Simulation summary

## GaAlS₂Se in No. 8, [010] axis strained uniaxially by +2.4%
PBEsol results
average volume per atom: 23 A^3/atom

## Zr₂Se in No. 194
r2SCAN results
average volume per atom: 22 A^3/atom
experiment: Zr2Se (Pnnm): volume 19.98 Å³/atom (diffraction)

## Cs₂NaLiZn₂Se₄ in No. 21
HSE06 results
formation energy: -1.1 eV per atom

## BaGa₂Se₂Te₂ in No. 66
r2SCAN results
lattice constant a: 6.581 angstrom
cell parameter along the b axis: 11.92 angstrom
cell parameter along the c axis: 11.80 angstrom
crystal density: 4.950 g/cc
nearest-neighbor distance averaged over all atoms: 2.639 angstrom

## Li₃PO₄ in No. 215
B1WC results
average volume per atom: 15 A^3/atom
experiment: Li3PO4 (Pnma): volume 9.83 Å³/atom (diffraction)

## Nb₂AlSiGe in No. 44
optPBE-vdW results
average volume per atom: 16 A^3/atom

## HfPt2Ga in P63/mmc, -0.75% biaxial strain in the (11-20) plane
HISS results
density of electronic states g(E) within roughly 0.2 eV on either side of the Fermi level: 0.270 states/eV per atom
strain-induced change in total energy: 2.051 meV/atom
average in-plane stress (σ_xx + σ_yy)/2 (tensile > 0): -2.721 GPa

## AgV₂Ga₄ in No. 139
AM05 results
average volume per atom: 15 A^3/atom

## In₅N₃Sb₂ in No. 166, at the lattice parameters of In₅N₃As₂
rMS-RPBEl results
density of electronic states g(E) within roughly 0.2 eV on either side of the Fermi level: 0.268 states/eV per atom

## IrCu in I41/amd
LAK results
density of electronic states g(E) within roughly 0.2 eV on either side of the Fermi level: 0.894 states/eV per atom
avg. Fermi velocity v_F: 2.972 10⁵ m/s

## KRhO₂ in No. 160
r2SCAN results
theoretical band gap: 1.8 eV

## B₂CSe in No. 122
HLE16 results
orientationally averaged effective hole mass (harmonic average): 0.364 m_e

## BaZnIn₃ in No. 119
HSE06 results
average volume per atom: 28 A^3/atom

## Li₄Sr₃Ge₂N₆ in No. 12
HSE06 results
formation energy: -0.6 eV per atom

## Si₃Ge₂Sn in No. 119, [001] axis strained uniaxially by -3.6%
GFN1-xTB (tight binding) results
strain-induced change in total energy: 6.495 meV/atom
tension-positive uniaxial stress: -2.276 GPa

## HfPdZn₄ in No. 123
PBEsol results
incompressibility: 123 GPa